compound & space group & system & expt. & functional & remark & result \\
\hline
CaTi2O4 & Cmcm & - & a = 9.718, b = 9.96, c = 3.14 Å (orthorhombic CaTi2O4 type (Bbmm), Bbmm setting, single crystal X-ray diffraction, on the paper's own axes) & r2SCAN & - & lattice constant a 3.083 Å; lattice constant b 9.719 Å; lattice constant c 10.05 Å; density 4.406 g/cm³; mean distance to the nearest neighbour 2.048 Å \\
ordered In0.5Ga0.25Al0.25N & Imm2 & +2% biaxial strain parallel to (001) & - & SevenNet-l3i5 (machine-learned potential) & - & energy relative to the unstrained cell 5.242 meV/atom; mean in-plane stress, positive in tension 3.014 GPa \\
indium(III) chloride & Immm & 2 GPa & - & HSE06+BSE & - & binding energy of the lowest direct exciton 0.678 eV; energy of the lowest bright exciton 3.162 eV; refractive index at 589 nm with excitons 2.101 \\
Au5Zn & P-62m & - & - & PBEsol & without LO-TO splitting & highest zone-center phonon 153 cm-1 \\
PbTi4O9 & C2 & - & - & r2SCAN & - & mean distance from the Ti site to its first shell of neighbours 1.884 Å \\
FeCo2Al4 & I4/mmm & - & - & HSE06 & doubtful & magnetic moment 0.03 μB/atom \\
IrCuO4 & Cmmm & - & - & r2SCAN-L & doubtful: it includes the strain energy of another functional's geometry & formation energy -0.74 eV/atom \\
Ac2SeTeCl2 & P-3m1 & - & - & HSE06 & - & density 6.878 g/cm³; mean distance to the nearest neighbour 3.105 Å; lattice constant a 5.026 Å; lattice constant c 8.073 Å; mean distance from the Cl site to its 3 nearest neighbours 2.905 Å \\
Sc2GeSe & P3m1 & - & - & LDA & - & density of states within about 0.2 eV of the Fermi level 0.576 states/eV per atom \\
silver(I) phosphate & P-43n & -1.6% [001] uniaxial strain & unstrained Ag3PO4 (P-43n): volume = 13.68 Å³/atom (diffraction) & MACE-MPA-0 (machine-learned potential) & - & volume 14.3 Å³/atom \\
U3Fe2NiAl3 & P-62m & - & - & PBEsol & doubtful & density of states within about 0.2 eV of the Fermi level 1.646 states/eV per atom; spin polarisation near the Fermi level 54.05 %; largest spin moment on one atom 1.128 μB \\
LaNiSb & P63/mmc & - & - & r2SCAN & - & volume 23.8 Å³/atom \\
CeRhIn & P-62m & -1.5% biaxial strain parallel to (0001) & unstrained CeRhIn (P-62m): a = 7.552, c = 4.055 Å & r2SCAN & - & lattice constant a 7.462 Å; lattice constant c 4.029 Å; density 9.176 g/cm³; mean distance to the nearest neighbour 2.860 Å; shortest distance from Rh to its first shell of neighbours 2.744 Å; longest distance from Rh to its first shell of neighbours 3.019 Å \\
CrTa4NbC6 & P2/m & - & - & PBEsol & - & formation energy -0.51 eV/atom \\
Mg2CuFeO3Se & P4/nmm & - & - & HSE06 & - & largest spin moment on one atom 4.192 μB \\
ZrSe3 & Cmcm & - & ZrSe3 (ZrSe3 type, P21/m): optical gap = 1.2 eV (optical absorption) & mBEEF & - & calculated band gap 0.71 eV \\
Fe6NiIrAl8 & I4/mmm & - & - & PET-OMat-S (machine-learned potential) & - & formation energy -0.45 eV/atom \\
SrCuInS3 & Cmcm & - & - & r2SCAN & - & longest distance from Cu to its first shell of neighbours 2.369 Å \\
Sc2AlNbO7 & Cm & - & - & r2SCAN & - & calculated band gap 4.59 eV \\
Nb4W2Si3Ge & Cm & - & - & r2SCAN+SOC & doubtful: it includes the strain energy of another functional's geometry & energy relative to the Amm2 order 1.247 meV/atom \\
VSnPtSe6 & Cm & spins alternating (001) planes & - & HSE06+D3(BJ) & - & calculated band gap 0.00 eV \\
vanadium dioxide & Fm-3m & with the lattice vectors of WO2 & unstrained VO2 (monoclinic M1, P21/c): bulk modulus = 194 GPa (single crystal, 300 K, single-crystal XRD equation of state) & PET-OMat-S (machine-learned potential) & - & bulk modulus 114 GPa \\
Sc3Y2Ga2N7 & R3m & on the lattice of Sc3In2Ga2N7 & - & HLE16 & - & calculated band gap 0.77 eV \\
GeBi2Te4 & R-3m & (10-10) biaxial strain, ε∥ = +2%, ε⊥ = 0 & unstrained GeBi2Te4 (R-3m): band gap = 0.18 eV & HSE06 & - & calculated band gap 1.12 eV \\
LiPdAu3C6N6 & P312 & - & - & vdW-DF3-opt2 & doubtful: the average over energy may be far from the value at the Fermi level itself, and can even change the other way & density of states within about 0.4 eV of the Fermi level 0.337 states/eV per atom \\
HfZr6In & Cmmm & Cmmm order & - & PBEsol & doubtful: it relaxed to a cell whose proportions differ from the given one's by over 8% & formation energy -0.11 eV/atom \\
ZrRu3N4 & Cmmm & - & - & r2SCAN & - & volume 10.3 Å³/atom \\
Hf2MnCo3 & R-3m & -1% biaxial strain parallel to (0001) & - & PET-OMat-S (machine-learned potential) & - & energy relative to the unstrained cell 2.536 meV/atom; mean in-plane stress, positive in tension -3.045 GPa \\
Ti3NbMn4 & C2/m & - & - & r2SCAN & - & density of states within about 0.4 eV of the Fermi level 1.075 states/eV per atom; energy relative to the Fmmm order 1.582 meV/atom \\
Co4N & Pm-3m & +2% uniaxial strain along [001], other dimensions held & Co4N (Pm-3m): ordered moment = 1.75 μB (film, for Co, 17 K, polarised neutron reflectivity at 0.5 T) & AM05+SOC & - & density of states within about 0.2 eV of the Fermi level 1.373 states/eV per atom; largest spin moment on one atom 1.904 μB; largest orbital moment on one atom, in size 0.150 μB \\
RbAg2TlSe2 & P-3m1 & P-3m1 order with 62% unlike pairs & - & B3PW91 & - & calculated band gap 1.46 eV \\
YPdAu4 & F-43m & - & - & WC & - & formation energy -0.46 eV/atom \\